Simulation summary

## Al5InSb6 (Pm), neutral In vacancy defect, 48-atom supercell
r²SCAN+rVV10 results
remark: doubtful
total spin magnetic moment of the cell: 0.250 Bohr magnetons
largest on-site spin moment: 0.060 Bohr magnetons

## AlRu2Ce2 (Cmce)
r²SCAN+SOC results
remark: doubtful: it includes the strain energy of another functional's geometry
enthalpy of formation: -0.53 eV per atom

## Ni4Pt2Co (C2/m)
hybrid DFT (HSE06) results
density of states N(E) averaged over approximately EF ± 0.2 eV: 0.248 states/eV per atom
spin polarization around the Fermi energy: -10.12 %
largest on-site spin moment: 2.174 Bohr magnetons

## Ti2ScSr3O9 (P-3m1), neutral Ti vacancy defect, relative to the pure elements, supercell of 30 atoms
r²SCAN+SOC results
remark: doubtful: it includes the strain energy of another functional's geometry
defect formation enthalpy ΔHf: 18.16 eV

## Na2H6PtO6 (P-3)
r²SCAN+D3(BJ) results
V/N: 8.7 Å³/atom
experimental value: volume = 9.33 Å³/atom (diffraction)

## Pt2Ti2Mg (P4/mbm), (101) facet, 9.6 Å thick
hybrid DFT (HSE06) results
remark: doubtful: the cells may differ in a second way, such as a distortion that only some of them made, so their differences needn't come from the stated change
density of states N(E) averaged over approximately EF ± 0.2 eV: 0.602 states/eV per atom

## SiSn (I213)
r²SCAN+rVV10 results
density of states N(E) averaged over approximately EF ± 0.2 eV: 0.350 states/eV per atom

## SrBaSi3 (Amm2)
DFT-PBEsol results
enthalpy of formation: -0.45 eV per atom